| Compound | Space group | System | Theory | Remark | Result | experimental value |
|---|---|---|---|---|---|---|
| MgInAlO4 | R3m | - | DFT-PBEsol | - | calculated minimum direct band gap 2.834 eV | - |
| ZnGeN2 | R-3m | - | PBEsol on HSE06 bands + SOC | doubtful | directionally averaged electron mobility at 300 K 211.7 cm²/(V s); basal-plane electron mobility at 300 K 224.3 cm²/(V s); electron mobility μ_e in the c direction at 300 K 186.5 cm²/(V s); directionally averaged hole mobility at 300 K 65.32 cm²/(V s); μ_h in the basal plane at 300 K 52.09 cm²/(V s); μ_h along c at 300 K 91.76 cm²/(V s) | ZnGeN2 (phase not stated): electron mobility 17 cm²/(V s) (highest obtained, unintentionally n-type, defective film on sapphire), electron mobility 17 cm²/(V s) (298 K, Hall mobility, highest among MOCVD films on sapphire, unintentional n-type 2e18-2e19 cm-3) |
| tungsten molybdenum sulfide WMoS4 | R3m, no. 160 | - | r2SCAN+rVV10 | without LO-TO splitting | maximum zone-center phonon frequency (no LO-TO splitting) 472 cm-1 | - |
| zincblende CdSe | - | - | PET-OMAD-S (machine-learned potential) | - | VRH shear modulus G 14.65 GPa; aggregate Young's modulus Y (VRH) 40.13 GPa; single-crystal elastic constant C11 62.15 GPa; single-crystal elastic constant C12 45.66 GPa; single-crystal elastic constant C44 21.52 GPa; highest Gamma-point phonon wavenumber of the calculated cell 181.4 cm-1 | CdSe (F-43m): Young's modulus 53 GPa (film, on GaSb (211)B substrate, nanoindentation); CdSe (P63mc): shear modulus 15.29 GPa (polycrystal, 295 K, from pulse-echo speeds of sound) |
| magnesium tin oxide MgSnO3 | R32, no. 155 | - | DFT (r2SCAN) | without LO-TO splitting | maximum zone-center phonon frequency (no LO-TO splitting) 667 cm-1 | - |
| zirconium tin sulfide Zr2SnS6 | C2/m, no. 12 | on the lattice of Zr2TiS6 | hybrid DFT (HSE06) | - | calculated energy band gap 1.46 eV | - |
| intermetallic MnRu4Ga3 | R-3m, no. 166 | - | PET-OMat-S (machine-learned potential) | not the ground state | lowest Γ-point phonon frequency excluding acoustic modes (imaginary reported as negative) 109.5 cm-1 | - |
| gold gallium telluride AuGaTe2 | P1, no. 1 | - | r2SCAN+D3(BJ) | - | calculated minimum direct band gap 0.994 eV | - |